Simulation summary

PET-OMat-S (machine-learned potential) predicts that CsCl-type CoSi (Pm-3m) (+2.4% biaxial strain in the (111) plane) has a volume of 11 Å³ per atom.
PET-OMat-S (machine-learned potential) predicts that tetragonal Co$_2$NbPt (P4/mmm) (+2% strain applied along the [110] axis) has a volume of 14 Å³ per atom.
GGA-PBEsol gives orthorhombic CuGaO$_4$Si (I2$_1$2$_1$2$_1$) (at 3 GPa) a volume of 11 Å³ per atom.
DFT-LDA predicts that WMo3S8 (P-6m2) has a volume of 17 Å³ per atom.
GGA-PBE gives In5AlAs6 (Cm) (+1.5% uniaxial strain along [100]) a volume of 29 Å³ per atom.
GGA-PBE predicts that trigonal HgPbSSe (P3m1) has a volume of 34 Å³ per atom.
r²SCAN predicts that M-yttrium tantalate (C2/c) has a volume of 12 Å³ per atom. When YTaO4 (P2/c) is measured, the volume is 12.25 Å³/atom (diffraction).
PET-OMat-S (machine-learned potential) predicts that tetragonal CuMnSb (I-4m2) (-2% strain applied along the [001] axis) has a volume of 19 Å³ per atom.
rev-vdW-DF2 predicts that trigonal MoSeS (molybdenum sulfide selenide) (P-3m1) has a volume of 19 Å³ per atom.
PET-MAD-S 1.6+D3(BJ) (machine-learned potential) gives In2GaAlS6 (P-6m2) (at 2 GPa) a volume of 20 Å³ per atom.
GGA-PBEsol predicts that orthorhombic Fe$_2$GaO$_4$ (Imma) has a volume of 10 Å³ per atom.
r²SCAN gives tetragonal BaO$_6$PbZr$_2$ (P4/mmm) (-1% strain applied along the [100] axis) a volume of 15 Å³ per atom.
PET-OMat-S (machine-learned potential) predicts that tetragonal AsCu$_2$PPb (P4mm) (at 8 GPa) has a volume of 19 Å³ per atom.
r²SCAN gives fcc iron (remark: not the ground state; doubtful) a volume of 12 Å³ per atom. Measurements on it find a volume of 11.58 Å³/atom (diffraction).
GGA-PBEsol predicts that orthorhombic Al$_4$Ni$_2$W$_3$ (C222) (at 7.5 GPa) has a volume of 14 Å³ per atom.
LDA+SOC predicts that monoclinic AlBN$_2$ (C2/m) has a volume of 10 Å³ per atom.
optB88-vdW gives CsCl-type RhTi a volume of 15 Å³ per atom. In experiments on RhTi (P4/mmm), the volume is 14.95 Å³/atom (diffraction).
GGA-PBE gives monoclinic Ag$_2$PdSn (Pm) ((100) in-plane biaxial strain of -1.5%) a volume of 18 Å³ per atom.
GGA-PBE predicts that monoclinic AlHgInSe$_2$Te$_2$ (C2) has a volume of 32 Å³ per atom.
PET-MAD-S 1.6+D3(BJ) (machine-learned potential) predicts that triclinic AlAsGa$_4$PSb$_3$ (P1) (80% unlike-species pairs, P1 ordering) has a volume of 25 Å³ per atom.
SevenNet-0 (machine-learned potential) gives monoclinic GeHf$_2$O$_8$Ti (Cm) ((001) in-plane biaxial strain of -0.5%) a volume of 13 Å³ per atom.
GGA-PBEsol predicts that rhombohedral CoNiSi$_4$ (R-3m) (+0.5% strain applied along the [1-100] axis) has a volume of 13 Å³ per atom.
AM05 predicts that rhombohedral Al$_4$AsInSb$_4$ (R3m) has a volume of 29 Å³ per atom.
GGA-PBE gives tetragonal As$_2$EuNi$_2$ (I4/mmm) ((001) in-plane biaxial strain of -1.6%) a volume of 17 Å³ per atom.
optB88-vdW gives HfTiS4 (P-3m1) (-1% biaxial strain in the (0001) plane) a volume of 21 Å³ per atom.
r²SCAN predicts that trigonal Ag$_3$AsBi$_2$Se$_6$ (P-3m1) has a volume of 24 Å³ per atom.
GGA-PBEsol predicts that Ag2GeO2 (C2/c) (+2% uniaxial strain along [001]) has a volume of 15 Å³ per atom.
GGA-PBEsol gives cubic SrTiO3 (Pm-3m) (-1% uniaxial strain along [110]) a volume of 12 Å³ per atom. Experimentally, unstrained SrTiO3 (Pm-3m) has a volume of 11.91 Å³/atom (diffraction).
MACE-MPA-0 (machine-learned potential) gives NaI (Fm-3m) (-4.5% uniaxial strain along [111]) a volume of 34 Å³ per atom. Experiment gives unstrained NaI (Fm-3m) a volume of 33.90 Å³/atom (diffraction).
GGA-PBEsol gives tetragonal BGaSb$_2$ (P-4m2) a volume of 23 Å³ per atom.
DFT-LDA predicts that trigonal Cu$_3$Ti$_2$V (P3m1) (at 4 GPa) has a volume of 12 Å³ per atom.
r²SCAN gives In3Ga2Sb5 (Cm) (+2.4% uniaxial strain along [100]) a volume of 33 Å³ per atom.